Calculated properties

## Ga$_3$PAsSb [Imm2]
PBE results
lattice constant a: 4.120 Å
lattice constant b: 4.121 Å
lattice constant c: 17.44 Å
density: 4.899 g/cm³
mean distance to the nearest neighbour: 2.493 Å

## hexagonal copper(II) selenide, uniaxial strain ∥ [0001]: +2%
PET-OMAD-S (machine-learned potential) results
volume: 19.7 Å³ per atom
experimental value: unstrained CuSe (P63/mmc): volume = 19.31 Å³/atom (diffraction)

## hexagonal-diamond germanium
r2SCANh results
theoretical band gap: 0.50 eV

## ZnIn$_2$S$_2$Se$_2$ [Cmm2]
SevenNet-0+D3(BJ) (machine-learned potential) results
formation energy: -0.65 eV per atom

## ZnCdGeSiO6 [R3]
PBEsol results
volume: 10.2 Å³ per atom

## BaSrTi$_2$O$_6$ (BST50) [Pmm2], under biaxial strain of -1% in the (100) plane
PBEsol results
remark: doubtful: the cell's symmetry or starting geometry may have kept it from a lower structure
lattice constant a: 3.959 Å
lattice constant c: 3.941 Å
density: 5.699 g/cm³
mean distance to the nearest neighbour: 2.082 Å
shortest distance from O to its first shell of neighbours: 1.883 Å
longest distance from O to its first shell of neighbours: 1.988 Å

## ZrTi$_2$N$_3$ [P$\bar{3}$m1], under biaxial strain of +1.5% in the (0001) plane
PET-MAD-S 1.6 (machine-learned potential) results
volume: 10.6 Å³ per atom

## Ti$_{13}$Cr$_8$Al$_9$ [R3m]
PBE results
formation energy: -0.12 eV per atom

## Ga$_2$AlInAsBi$_3$ [Cm], uniaxial strain ∥ [010]: -1%
PBEsol results
energy relative to the unstrained cell: 0.485 meV/atom
uniaxial stress, positive in tension: -0.502 GPa

## Pt6ZnSn [P4/mmm], -1.2% uniaxial strain along [001]
PBE results
density of states within about 0.2 eV of the Fermi level: 0.732 states/eV per atom
energy relative to the unstrained cell: 1.139 meV/atom
uniaxial stress, positive in tension: -1.752 GPa

## InScN2 [R3m]
HSE06 results
theoretical smallest direct gap: 2.291 eV

## ZrTiO4 [P63mc]
PET-OMat-S (machine-learned potential) results
volume: 27.9 Å³ per atom

## HfGeTi2S8 [Pmm2]
r2SCAN+rVV10 results
theoretical band gap: 0.41 eV

## CaF2 [Fm-3m]
GW (G0W0 from PBE) results
theoretical band gap: 10.67 eV
experimental value: band gap = 12.6 eV

## MoW$_3$Te$_8$ [Pm], uniaxial strain ∥ [100]: -2.4%
PBE+D3(BJ) results
remark: doubtful: the cells may differ in a second way, such as a distortion that only some of them made, so their differences needn't come from the stated change
mean transverse strain: 1.090 %

## Ga$_2$Sb$_3$P$_3$As$_2$ [Imm2]
PET-MAD-S 1.6 (machine-learned potential) results
lowest optical phonon at the zone centre (negative if imaginary): 46.14 cm⁻¹

## HfZrO4 [Pc]
WC results
hole mass (harmonic mean over directions): 1.882 m_e

## SbGa$_3$AlP$_5$ [R3m]
r2SCAN results
density: 3.849 g/cm³
mean distance to the nearest neighbour: 2.385 Å
lattice constant a: 3.861 Å
lattice constant c: 51.41 Å
mean distance from the Sb site to its 4 nearest neighbours: 2.758 Å

## Si$_7$C [P$\bar{4}$3m], under biaxial strain of +0.8% in the (111) plane
GFN1-xTB (tight binding) results
volume: 19.1 Å³ per atom

## CsLiTa$_2$O$_6$ [R3m]
SevenNet-l3i5 (machine-learned potential) results
lowest optical phonon at the zone centre (negative if imaginary): 97.84 cm⁻¹

## Ba2AgAuBi2 [P-6m2], -3% uniaxial strain along [0001], other dimensions held
LDA results
energy relative to the unstrained cell: 4.937 meV/atom
uniaxial stress, positive in tension: -1.578 GPa

## TaNb$_3$As$_2$P$_2$ [Cm], (001) biaxial strain, ε$_∥$ = +2%, ε$_⊥$ = 0
PBEsol results
remark: doubtful
density of states within about 0.2 eV of the Fermi level: 0.173 states/eV per atom

## La$_2$WO$_6$ [P2$_1$2$_1$2$_1$], uniaxial strain ∥ [010]: -1%
PBE0@PBE results
theoretical band gap: 5.88 eV

## HfZr$_2$TiO$_8$ [Pm], under biaxial strain of -1.5% in the (010) plane
PBE results
volume: 11.3 Å³ per atom

## α-quartz silica [P3$_1$21]
revPBE results
formation energy: -2.57 eV per atom
experimental value: formation enthalpy = -3.1408 eV/atom (chalcedony, 298 K, derived from solubility measurements)

## MgCdS$_2$ [R$\bar{3}$m], at a pressure of 8 GPa
PBE results
remark: without LO-TO splitting
highest zone-center phonon frequency: 308 cm⁻¹

## InAuO [Cmme]
PBE results
remark: doubtful
density of states within about 0.2 eV of the Fermi level: 0.065 states/eV per atom

## ZrSiC$_2$ [P6$_3$mc]
PBE0 results
theoretical smallest direct gap: 2.221 eV

## Pb$_8$SeTe$_7$ [C2/m], uniaxial strain ∥ [010]: +1.6%
r2SCAN results
theoretical band gap: 0.95 eV

## cubic potassium calcium chloride
PBE results
remark: doubtful
hole mass (harmonic mean over directions): 1.884 m_e

## OsCoNiSi$_6$ [P3m1]
MACE-MPA-0 (machine-learned potential) results
volume: 13.9 Å³ per atom

## purple plague (AuAl$_2$) [Fm$\bar{3}$m], at a pressure of 12 GPa
EAM (force field) results
volume: 17.2 Å³ per atom
experimental value: AuAl2 (Fm-3m) at ambient pressure: volume = 18.00 Å³/atom (diffraction)